BiTe (Fm-3m); DFT-PBEsol; D(E) averaged from about 0.2 eV below to about 0.2 eV above E_F: 0.822 states/eV per atom
HfMoS4 (P-6m2); r2SCAN+D3(BJ); ΔH_f: -1.27 eV/atom
TaTi (P-3m1); DFT-PBE; calculated band-gap energy: 0.00 eV
BAs (P63/mmc); rev-vdW-DF2; unit-cell edge length a: 3.389 Å; ρ_calc: 3.892 g/cm³; average nearest-neighbor distance: 1.956 Å; vs expt.: BAs (F-43m): density = 5.22 g/cm³
β-InSe (P63/mmc); PBE+D3(BJ); lowest zone-centre optic mode frequency (negative when imaginary): 17.22 cm-1
antiperovskite TlTi3C; MS2 (remark: doubtful: it includes the strain energy of another functional's geometry); ΔH_f: -0.54 eV/atom
Fe2Tb3Si3 (Cmcm); DFT-PBE; ΔH_f: -0.65 eV/atom
MoTiW2Se8 (Pmm2); GFN1-xTB (tight binding) (remark: doubtful: it relaxed to a cell whose proportions differ from the given one's by over 8%); volume per atom: 19.0 Å3/atom
cubic perovskite TaNaO3; PET-MAD-S 1.6 (machine-learned potential); volume per atom: 12.3 Å3/atom; vs expt.: volume = 12.15 Å³/atom (diffraction)
LiIO3 (P63), +3% uniaxial strain along [0001]; DFT-PBEsol; E(ε) − E(0): 1.594 meV per atom; uniaxial normal stress (compression negative): 1.655 GPa
LiI (P6_3mc); PBE+D3; m_e*: 0.34 m0
NbZrSiGe (Pmmm); DFT-PBEsol; D(E) averaged from about 0.2 eV below to about 0.2 eV above E_F: 0.495 states/eV per atom
Al2PCl2Br (P2/m); PBE+D3(BJ) (remark: without LO-TO splitting); highest-frequency Γ mode without LO–TO splitting: 539 cm-1
K5NI2 (P4/mmm); DFT-PBE; unit-cell edge length a: 4.922 Å; lattice parameter c: 12.64 Å; ρ_calc: 2.512 g/cm³; average nearest-neighbor distance: 3.250 Å
GeHf2N4 (Pm); MACE-MPA-0 (machine-learned potential); VRH shear modulus G: 37.27 GPa; E_VRH: 98.49 GPa; Hill-averaged Poisson ratio: 0.321; polycrystalline P-wave velocity: 4.287 km/s; aggregate shear-wave velocity V_S: 2.200 km/s; Debye temperature derived from elastic moduli: 297.7 K
BiP3Se2Te4 (Imm2); BLYP; D(E) averaged from about 0.2 eV below to about 0.2 eV above E_F: 0.531 states/eV per atom